crystal, symmetry, case, theory, remark, result, measured
ZrTi2Fe3, P4/mmm, -, r2SCAN meta-GGA, -, lattice parameter along the a axis 3.010 Å; cell length c 9.070 Å, -
yttrium scandium aluminum nitride (YSc₄AlN₆), No. 6, "Pb replacing Sc (site 4 of 4), sublattice concentration 1/16", r2SCAN meta-GGA, -, lattice parameter along the a axis 4.603 Å; b lattice parameter 4.565 Å; cell length c 7.085 Å; mean dopant–neighbour distance over the 6 closest atoms 2.337 Å; relative change in volume per atom 1.370 %, -
Ti-Nb-Co-Al compound TiNbCo₄Al₂, No. 115, "Ta replacing Nb, sublattice concentration 1/4", r2SCAN meta-GGA, -, lattice parameter along the a axis 3.540 Å; cell length c 8.032 Å; mean dopant–neighbour distance over the 12 closest atoms 2.626 Å; relative change in volume per atom -0.038 %, -
Ti-Rh compound Ti₂Rh, No. 139, "vanadium replacing Ti, sublattice concentration 1/18", r2SCAN meta-GGA, -, lattice parameter along the a axis 3.041 Å; cell length c 9.784 Å; mean dopant–neighbour distance over the 14 closest atoms 2.867 Å; relative change in volume per atom -0.798 %, -
Sr3MgN, R-3m, "F substituting for N, 1 in 7", r2SCAN meta-GGA, -, lattice parameter along the a axis 7.607 Å; cell length c 9.317 Å; mean dopant–neighbour distance over the 6 closest atoms 2.864 Å; relative change in volume per atom 1.036 %, -
BaLa2ZnO5, I4/mcm, "Ca substituting for Ba, 1 in 4", HSE06 hybrid DFT, -, lattice parameter along the a axis 6.884 Å; cell length c 11.57 Å; mean dopant–neighbour distance over the 10 closest atoms 2.933 Å; relative change in volume per atom -0.386 %, -
MoPd3, R-3m, -, r2SCAN meta-GGA, -, lattice parameter along the a axis 2.765 Å; cell length c 27.14 Å; mass density 11.51 g/cm3; mean nearest-neighbour distance 2.735 Å; minimum nearest-neighbour distance 2.725 Å, -
calcium iridium oxide (Ca₅Ir₃O₁₂), No. 189, "Cl replacing O (4-fold site), sublattice concentration 1/24", r2SCAN meta-GGA, -, lattice parameter along the a axis 9.434 Å; cell length c 3.209 Å; mean dopant–neighbour distance over the 2 closest atoms 2.390 Å; relative change in volume per atom 2.391 %, -
W₄V₂CN₅, No. 156, "S replacing N (site 5 of 5), S doping level: 20%", r2SCAN meta-GGA, -, lattice parameter along the a axis 2.861 Å; cell length c 17.56 Å; mean dopant–neighbour distance over the 6 closest atoms 2.515 Å; relative change in volume per atom 6.738 %, -
Zn₄Sr₂GeSi₃, No. 115, -, r2SCAN meta-GGA, -, lattice parameter along the a axis 4.299 Å; cell length c 10.49 Å, -
Yb2O2S, P-3m1, -, HSE06 hybrid DFT, -, lattice parameter along the a axis 3.691 Å; cell length c 6.462 Å; mass density 8.932 g/cm3; mean nearest-neighbour distance 2.325 Å; average distance between S and its 6 nearest neighbours 2.814 Å, "a = 3.722 Å (powder XRD), density 8.69 g/cm³ (X-ray)"
Ru-Rh-Al compound Ru₂RhAl₃, No. 164, -, r2SCAN meta-GGA, -, lattice parameter along the a axis 4.214 Å; cell length c 5.156 Å, -
rock-salt PuP, -, -, DFT (PBEsol), -, lattice parameter along the a axis 5.573 Å; mass density 10.56 g/cm3; mean nearest-neighbour distance 2.786 Å; average distance between P and its 6 nearest neighbours 2.786 Å, "a = 5.651 Å, density 9.87 g/cm³ (fcc)"
Ti3Sn, Cmcm, -, r2SCAN meta-GGA, -, lattice parameter along the a axis 5.732 Å; b lattice parameter 10.49 Å; cell length c 4.735 Å; mass density 6.117 g/cm3; mean nearest-neighbour distance 2.818 Å; minimum nearest-neighbour distance 2.770 Å, "a = 5.87, b = 10.37, c = 4.76 Å (93 K, powder X-ray diffraction, on the paper's own axes); Ti3Sn (P63/mmc): density 6 g/cm³"
Rh-Co-Ni-Al compound RhCoNiAl, No. 119, "Ga replacing Ni, sublattice concentration 1/8", r2SCAN meta-GGA, doubtful: the cell's symmetry or starting geometry may have kept it from a lower structure, lattice parameter along the a axis 4.109 Å; cell length c 5.810 Å; mean dopant–neighbour distance over the 12 closest atoms 2.663 Å; relative change in volume per atom -0.023 %, -
Ag3Cu2, P4/mmm, -, r2SCAN meta-GGA, -, lattice parameter along the a axis 2.868 Å; cell length c 18.18 Å; mass density 10.01 g/cm3; mean nearest-neighbour distance 2.656 Å; minimum nearest-neighbour distance 2.462 Å, -
Ga-Bi compound Ga₃Bi, No. 194, "Sb replacing Bi, sublattice concentration 1/6", DFT (PBEsol), -, lattice parameter along the a axis 6.349 Å; cell length c 4.907 Å; mean dopant–neighbour distance over the 12 closest atoms 3.098 Å; relative change in volume per atom -1.956 %, -
Cd2Hg2SSe3, R3m, "Te substituting for Se (next to 3 Cd and 1 Hg), 1 in 12", r2SCAN meta-GGA, -, lattice parameter along the a axis 4.333 Å; cell length c 42.45 Å; mean dopant–neighbour distance over the 4 closest atoms 2.785 Å; relative change in volume per atom 1.284 %, -
Zr10AlSnSb4, C2, -, r2SCAN meta-GGA, -, lattice parameter along the a axis 12.51 Å; b lattice parameter 11.19 Å; cell length c 5.603 Å, -
Mg2Ir5B2Ge, P4/mbm, "Sb substituting for Ge, 1 in 4", r2SCAN meta-GGA, -, lattice parameter along the a axis 9.454 Å; cell length c 2.937 Å; mean dopant–neighbour distance over the 8 closest atoms 2.641 Å; relative change in volume per atom 1.591 %, -
Ca2Pt2Cd, Immm, -, r2SCAN meta-GGA, -, lattice parameter along the a axis 4.440 Å; b lattice parameter 5.885 Å; cell length c 8.522 Å; mass density 8.691 g/cm3; mean nearest-neighbour distance 2.816 Å; minimum nearest-neighbour distance 2.652 Å, -
hafnium tantalum molybdenum carbide (HfTa₂MoC₄), No. 119, "Sn replacing Ta (site 1 of 2), Sn doping level: 25%", r2SCAN meta-GGA, -, lattice parameter along the a axis 4.543 Å; cell length c 8.959 Å; mean dopant–neighbour distance over the 6 closest atoms 2.292 Å; relative change in volume per atom 3.041 %, -
YInZnS3, Cmcm, "Cd substituting for Zn, 1 in 6", r2SCAN meta-GGA, -, lattice parameter along the a axis 3.972 Å; b lattice parameter 14.06 Å; cell length c 10.59 Å; mean dopant–neighbour distance over the 4 closest atoms 2.540 Å; relative change in volume per atom 0.556 %, -
magnesium indium aluminum oxide (Mg₂InAl₃O₈), No. 12, -, r2SCAN meta-GGA, -, lattice parameter along the a axis 10.09 Å; b lattice parameter 5.771 Å; cell length c 5.928 Å, -